We ran GGA-PBEsol on rhombohedral ordered Ge$_{0.1}$Si$_{0.9}$ [R3m] (remark: without LO-TO splitting) and found that its highest zone-center phonon is 503 cm-1.
We ran SevenNet-l3i5 (machine-learned potential) on tetragonal TaNiRhZn [I$\bar{4}$m2] (remark: doubtful: it relaxed to a cell whose proportions differ from the given one's by over 8%; without LO-TO splitting) and found that its highest zone-center phonon is 186 cm-1.
When tetragonal MgY$_{2}$ScP [P4/mmm] is calculated with GGA-PBEsol (remark: without LO-TO splitting), the highest zone-center phonon is 461 cm-1.
When tetragonal SrCuGe$_{3}$ [I4mm] is calculated with r²SCAN (remark: without LO-TO splitting), the highest zone-center phonon is 219 cm-1.
When hexagonal IrCuZn$_{4}$Si$_{2}$ [P$\bar{6}$m2] is calculated with GGA-PBEsol (remark: without LO-TO splitting), the highest zone-center phonon is 392 cm-1.
When tetragonal SrMg$_{2}$H$_{6}$ [P4/mmm] (at 16 GPa) is calculated with MACE-MPA-0 (machine-learned potential) (remark: without LO-TO splitting), the highest zone-center phonon is 2324 cm-1.
We ran r²SCAN on Li5Pt [P-62m] (remark: without LO-TO splitting) and found that its highest zone-center phonon is 463 cm-1.
When CoSi [Pnma] (-2.4% biaxial strain in the (001) plane) is calculated with GGA-PBEsol (remark: without LO-TO splitting), the highest zone-center phonon is 503 cm-1. When unstrained CoSi (P213) is measured, the highest zone-centre phonon is 420 cm⁻¹ (single crystal, infrared reflectivity).
We ran SevenNet-l3i5 (machine-learned potential) on tetragonal Fe$_{2}$PtPd [P4/mmm] (remark: without LO-TO splitting) and found that its highest zone-center phonon is 208 cm-1.
When Gd3RbNa2S6 [C2/m] is calculated with r²SCAN (remark: without LO-TO splitting), the highest zone-center phonon is 277 cm-1.
When trigonal MgSnTe$_{2}$ [P3m1] is calculated with SevenNet-l3i5 (machine-learned potential) (remark: without LO-TO splitting), the highest zone-center phonon is 227 cm-1.
We ran PET-OMat-S (machine-learned potential) on tetragonal BaFeRhP$_{2}$ [I$\bar{4}$m2] (+0.5% uniaxial strain along [001]) (remark: without LO-TO splitting) and found that its highest zone-center phonon is 384 cm-1.
We ran GGA-PBEsol on Sc2TiGa [P4/mmm] (remark: without LO-TO splitting) and found that its highest zone-center phonon is 228 cm-1.
We ran MACE-MPA-0 (machine-learned potential) on rhombohedral Na$_{2}$HfSeO$_{6}$ [R$\bar{3}$] (on the lattice of Na2HfTeO6) (remark: without LO-TO splitting) and found that its highest zone-center phonon is 670 cm-1.
We ran optB88-vdW on trigonal ZrHf$_{2}$S$_{2}$Se$_{4}$ [P$\bar{3}$m1] (remark: without LO-TO splitting) and found that its highest zone-center phonon is 302 cm-1.
When orthorhombic indium monoantimonide (InSb) [Cmcm] is calculated with SevenNet-0 (machine-learned potential) (remark: doubtful; without LO-TO splitting), the highest zone-center phonon is 128 cm-1. When InSb (zincblende, F-43m) is measured, the highest zone-centre phonon is 179.6 cm⁻¹ (300 K, polarized micro-Raman).